- YTiB4 in P6/mmm: PET-OMat-S (machine-learned potential) min. optical phonon freq. at Γ (imag. as negative) 218.5 cm^-1
- NbO₇Sc₂V in Cm: PET-OMat-S (machine-learned potential) volume 14 A^3/atom
- HgS₂Zn in Pmn2₁: AM05 mh* (harmonic average over directions) 0.396 m_e, shear modulus (VRH average) 14.42 GPa, maximum phonon frequency at Γ (simulation cell) 325.6 cm^-1, formation energy referenced to the P42/mnm phases of ZnS and HgS 30.38 meV atom⁻¹, polycrystalline shear wave velocity 1.567 km/s
- D019 GeMn₃, -1.5% uniaxial strain along [0001]: PBEsol min. optical phonon freq. at Γ (imag. as negative) 128.4 cm^-1
- Cd2ICl3 in Cm: rVV10 conduction-band effective mass 0.30 m_e
- Ba₃Hf₄O₁₂Sr in Amm2, +2.4% biaxial strain in the (001) plane: PBEsol volume 15 A^3/atom
- CaGe₂O₅ in P-1: HISS volume 11 A^3/atom; vs expt.: volume = 11.35 Å³/atom (diffraction)
- GeNb₄S₄Si₃ in I-42m: LDA density of states within about 0.4 eV of the Fermi energy 0.473 states/eV per atom
- InOSe₂Y in P4/nmm: r2SCAN shear modulus (VRH average) 35.10 GPa, VRH Young's modulus 91.47 GPa, C11 138.5 GPa, C12 49.34 GPa, C13 49.79 GPa
- BrClILi₃ in Cc, -0.75% biaxial strain in the (100) plane: PBEsol theoretical smallest direct gap 4.316 eV
- AgInSSe in I2₁2₁2₁: HISS theoretical E_gap 1.8 eV
- AgCa₂Pd₂ in Immm: SCAN+rVV10 (remark: doubtful: it includes the strain energy of another functional's geometry) enthalpy of formation -0.6 eV atom⁻¹
- SrPdIn in P-6m2: r2SCAN volume 27 A^3/atom
- C₆Si₃Ta₂Ti in P3m1: PBEsol C33 361.3 GPa, C44 46.45 GPa, νH 0.321, speed of sound (longitudinal, polycrystalline) 6.939 km/s, polycrystalline shear wave velocity 3.563 km/s, θD from elastic constants 519.8 K
- Se₂V₃ in I4/mmm: r2SCAN+rVV10 a 3.159 angstrom, lattice parameter c 16.38 angstrom, crystallographic density Dx 6.311 g cm⁻³, average distance from each atom to its closest neighbor 2.537 angstrom, mean bond length at the V site for 10-fold coordination 2.655 angstrom
- VMnIrPt in Pmmm: r2SCAN (remark: doubtful; without LO-TO splitting) highest Γ-point phonon frequency 243 cm^-1